crystal; symmetry; method; remark; result; expt.
ZrSnS4; P2/m; PET-OMat-S+D3(BJ) (machine-learned potential); -; "VRH shear modulus G 22.75 GPa; isotropic Young's modulus in the Voigt–Reuss–Hill (VRH) scheme 57.35 GPa; VRH Poisson's ratio 0.260"; -
SnPb3Te4; Pm-3m; DFT-PBE; -; "VRH shear modulus G 24.76 GPa; isotropic Young's modulus in the Voigt–Reuss–Hill (VRH) scheme 61.47 GPa; highest Γ-point phonon frequency of the simulation cell 78.04 cm⁻¹; VRH Poisson's ratio 0.241; vL (polycrystal) 3.117 km/s; transverse acoustic velocity vT in polycrystalline form 1.821 km/s"; -
Na3Li3Bi2; P-6m2; MACE-MPA-0 (machine-learned potential); -; "VRH shear modulus G 13.00 GPa; isotropic Young's modulus in the Voigt–Reuss–Hill (VRH) scheme 32.57 GPa; C11 46.19 GPa; C12 16.02 GPa; C13 6.42 GPa; C33 47.89 GPa"; -
TaW2MoP4; Pmm2; PET-MAD-S 1.6 (machine-learned potential); -; "VRH shear modulus G 117.9 GPa; isotropic Young's modulus in the Voigt–Reuss–Hill (VRH) scheme 298.9 GPa; VRH Poisson's ratio 0.268"; -
zinc-blende InP; F-43m; PBE+D3; -; "VRH shear modulus G 29.97 GPa; isotropic Young's modulus in the Voigt–Reuss–Hill (VRH) scheme 77.23 GPa; C11 86.30 GPa; C12 48.10 GPa; C44 40.53 GPa; VRH Poisson's ratio 0.288"; shear modulus 33 GPa, Young's modulus 95 GPa (polycrystal), C11 102.2 GPa (zinc-blende, single crystal, 298 K, average of three measurements, ultrasound velocity), C12 56 GPa, C44 46 GPa, Poisson's ratio 0.36
Mo6C5; C2/m; PET-OMAD-S (machine-learned potential); -; "VRH shear modulus G 150.7 GPa; isotropic Young's modulus in the Voigt–Reuss–Hill (VRH) scheme 389.6 GPa; VRH Poisson's ratio 0.293; vL (polycrystal) 7.560 km/s; transverse acoustic velocity vT in polycrystalline form 4.092 km/s; Debye temperature ΘD from the average sound velocity 617.7 K"; -
Li3TlTe3; Pm-3m; DFT-r2SCAN; -; "VRH shear modulus G 11.23 GPa; isotropic Young's modulus in the Voigt–Reuss–Hill (VRH) scheme 29.77 GPa; C11 55.72 GPa; C12 14.83 GPa; C44 7.34 GPa"; -
Rb2NaAgTi2O6; C2; MACE-MPA-0 (machine-learned potential); -; "VRH shear modulus G 19.98 GPa; isotropic Young's modulus in the Voigt–Reuss–Hill (VRH) scheme 53.88 GPa; highest Γ-point phonon frequency of the simulation cell 751.2 cm⁻¹; VRH Poisson's ratio 0.348; vL (polycrystal) 4.472 km/s; transverse acoustic velocity vT in polycrystalline form 2.157 km/s"; -
ordered Cd0.2Mg0.2Zn0.6O; Cm; SevenNet-0 (machine-learned potential); -; "VRH shear modulus G 34.55 GPa; isotropic Young's modulus in the Voigt–Reuss–Hill (VRH) scheme 94.42 GPa; highest Γ-point phonon frequency of the simulation cell 526.2 cm⁻¹; mixing energy relative to CdZn4O5 and CdMg4O5 in the Cm structure -2.717 meV per atom"; -
ScNbSi2; Pmn21; PET-OMat-S (machine-learned potential); -; "VRH shear modulus G 85.67 GPa; isotropic Young's modulus in the Voigt–Reuss–Hill (VRH) scheme 212.1 GPa; VRH Poisson's ratio 0.238; vL (polycrystal) 7.176 km/s; transverse acoustic velocity vT in polycrystalline form 4.207 km/s; Debye temperature ΘD from the average sound velocity 543.9 K"; -
TiMoSi2; Pmn21; PET-MAD-S 1.6 (machine-learned potential); doubtful: it relaxed to a cell whose proportions differ from the given one's by over 8%; "VRH shear modulus G 98.21 GPa; isotropic Young's modulus in the Voigt–Reuss–Hill (VRH) scheme 248.1 GPa"; -
TaMoN2; P63/mmc; PET-OMAD-S (machine-learned potential); -; "VRH shear modulus G 218.9 GPa; isotropic Young's modulus in the Voigt–Reuss–Hill (VRH) scheme 539.0 GPa; C11 565.9 GPa; C12 210.6 GPa; C13 174.2 GPa; C33 773.3 GPa"; -
ordered Sb2S1.5Se1.5; P21/m; PET-MAD-S 1.6+D3(BJ) (machine-learned potential); -; "VRH shear modulus G 14.17 GPa; isotropic Young's modulus in the Voigt–Reuss–Hill (VRH) scheme 35.56 GPa; VRH Poisson's ratio 0.255"; -
L12 PdPt3; -; DFT-PBE; -; "VRH shear modulus G 59.63 GPa; isotropic Young's modulus in the Voigt–Reuss–Hill (VRH) scheme 164.7 GPa; highest Γ-point phonon frequency of the simulation cell 196.4 cm⁻¹; mixing enthalpy (reference states: Pt and Pd, both in space group Fm-3m) -26.03 meV per atom; VRH Poisson's ratio 0.381; vL (polycrystal) 4.085 km/s"; -
ordered Ge0.7Si0.3; Imm2; PET-OMat-S (machine-learned potential); -; "VRH shear modulus G 48.41 GPa; isotropic Young's modulus in the Voigt–Reuss–Hill (VRH) scheme 116.4 GPa; VRH Poisson's ratio 0.203; Vickers hardness HV from an empirical formula 7.310 GPa; vL (polycrystal) 5.470 km/s; transverse acoustic velocity vT in polycrystalline form 3.340 km/s"; -
MgCd2Hg3Te6; P3m1; PET-MAD-S 1.6 (machine-learned potential); -; "VRH shear modulus G 9.30 GPa; isotropic Young's modulus in the Voigt–Reuss–Hill (VRH) scheme 25.78 GPa; C11 54.81 GPa; C12 31.14 GPa; C13 26.80 GPa; C33 58.35 GPa"; -